| Crystal | Symmetry | System | Functional | Remark | Result | expt. |
|---|---|---|---|---|---|---|
| EuIr6B4 | P6/mmm | - | r2SCAN meta-GGA | - | shear modulus 123 GPa; Young's modulus 315 GPa | - |
| FeOF | P21/c | - | HSE06 hybrid DFT | - | volume 12.2 Å³/atom | - |
| lautite (CuAsS) | - | - | HSEsol | - | net moment 0.00 μB/atom | - |
| hollandite RbCr₄O₈ | - | - | GGA-PBE | - | largest atomic moment 1.89 μB; magnetisation 0.72 T; size of the spin polarisation at Fermi level 100 %; lead of parallel spins over the best other order 22 meV per magnetic atom | - |
| Cs₄Rb₃Ni₂F₁₁ | I4/mmm, #139 | - | r2SCAN meta-GGA | - | density 4.68 g/cm³; energy above competing phases 11 meV/atom; cohesive energy 3.94 eV/atom | - |
| Li₂MoO₂F | Cmc2₁, #36 | - | r²SCAN+U | - | largest atomic moment 1.64 μB; magnetisation 0.00 T; lead of parallel spins over the best other order -372 meV per magnetic atom | - |
| Cs₂ThTeO₆ | Fm3̄m, #225 | - | r2SCAN meta-GGA | - | energy of formation -2.25 eV/atom | - |
| BaPb(BO3)2 | R-3 | - | r2SCAN meta-GGA | - | volume 13.7 Å³/atom | - |
| alpha-lanthanum metaborate | - | gap: HSE06, wavelength: 589, thickness: 500 | r2SCAN meta-GGA | - | theoretical Kane energy of the transition across the least direct gap 0.00 eV | - |
| MnHfCl₆ | R3̄, #148 | - | r²SCAN+U+rVV10 | - | volume 23.7 Å³/atom | - |
| KBaYF₆ | F4̄3m, #216 | - | r2SCAN meta-GGA | - | energy of formation -3.92 eV/atom | - |
| V2O5 | I213 | - | r2SCAN meta-GGA | - | density 1.49 g/cm³; energy above competing phases 63 meV/atom; cohesive energy 5.77 eV/atom | V2O5 (Pmmn): density = 3.35 g/cm³ (298 K), cohesive energy = 5.56 eV per atom |
| YRhIn₅ | P4/mmm, #123 | - | r2SCAN meta-GGA | - | shear modulus 38.9 GPa; Young's modulus 100 GPa | - |
| nickel oxide | P6₃/mmc, #194 | transition: Néel | r²SCAN linear response | - | Curie-Weiss temperature by linear response -467 K; magnon bandwidth by linear response 177 meV; magnon speed by linear response 55.0 km/s | NiO (Fm-3m): Curie-Weiss temperature = -1310 K, highest magnon energy = 117 meV (roughly, at 78 K, by inelastic neutron scattering, on a crystal with four domains) |
| NdMnReO₆ | Pna2₁, #33 | - | r²SCAN+U | 4f moments left out | net moment 0.00 μB/atom | - |
| chromium sulfide bromide | P4₂/mmc, #131 | - | GGA-PBE | - | net moment 0.00 μB/atom | CrSBr (orthorhombic layered van der Waals, Pmmn): saturation moment per atom = 0.9167 μB (single crystal, in a saturating field, magnetization) |